First-principles data

Ni2Pt [#164] by r2SCAN meta-GGA -> net magnetic moment μ 0.63 μB/atom
NaTbO2 [#141], +1% biaxial strain in the (001) plane, other dimensions held by PBEsol+U -> net magnetic moment μ 1.50 μB/atom
SrLaFe2O6 [#225] by r²SCAN+SOC -> net magnetic moment μ 0.82 μB/atom
EuZn [#123] by LDA+U -> net magnetic moment μ 0.00 μB/atom
Hf5FeS6 [#162] by GGA-PBEsol (remark: not the ground state) -> net magnetic moment μ 0.30 μB/atom
PtCo2Pd [P4mm] by GGA-PBEsol -> net magnetic moment μ 1.03 μB/atom
TiAg [#51], -1.2% biaxial strain in the (010) plane by DFT-LDA -> net magnetic moment μ 0.30 μB/atom
GdIr2Ga2 [#139], -1% uniaxial strain along [001] by PBEsol+U -> net magnetic moment μ 1.44 μB/atom
Fe3PdB2 [#42] by r2SCAN meta-GGA -> net magnetic moment μ 1.25 μB/atom
RbOsF6 [#166] by r²SCAN+D3(BJ) -> net magnetic moment μ 0.38 μB/atom
Sr2CaRuO6 [#87] by rev-vdW-DF2 -> net magnetic moment μ 0.20 μB/atom
ZrVRu2 [#123] by DFT-LDA -> net magnetic moment μ 0.00 μB/atom
CrNi5 [P-62m] by DFT-LDA -> net magnetic moment μ 0.00 μB/atom
Mn2CoGe [#216], -3% biaxial strain in the (001) plane by rSCAN (remark: doubtful: the run may have ended in a false, metastable or unconverged electronic or spin state) -> net magnetic moment μ 2.20 μB/atom [observed: unstrained Mn2CoGe (F-43m): saturation moment per atom 0.7475 μB (polycrystal, 5 K, SQUID)]
Sr2Au2NiO2Se2 [#139] by HSE06 hybrid DFT -> net magnetic moment μ 0.00 μB/atom
K2BiRuO6 [#225] by GGA-PBEsol -> net magnetic moment μ 0.10 μB/atom